Simulation summary

LDA+SOC predicts that bcc indium has a density of states within about 0.2 eV of the Fermi level of 0.447 states/eV per atom and a mean Fermi velocity of 14.85 10⁵ m/s.
GGA-PBE gives orthorhombic TaW₂O₈ [Cmmm] a density of states within about 0.4 eV of the Fermi level of 0.143 states/eV per atom.
Experimentally, HgTe (zinc blende, F-43m) has a highest zone-centre phonon of 116 cm⁻¹ (film, 1.5 K, resonant Raman scattering). r²SCAN predicts that cubic mercury telluride [F-43m] (remark: without LO-TO splitting) has a highest zone-center phonon frequency of 101 cm⁻¹.
PET-OMat-S (machine-learned potential) predicts that tetragonal YIn₇N₈ [P4/mmm] has a bulk modulus of 156 GPa.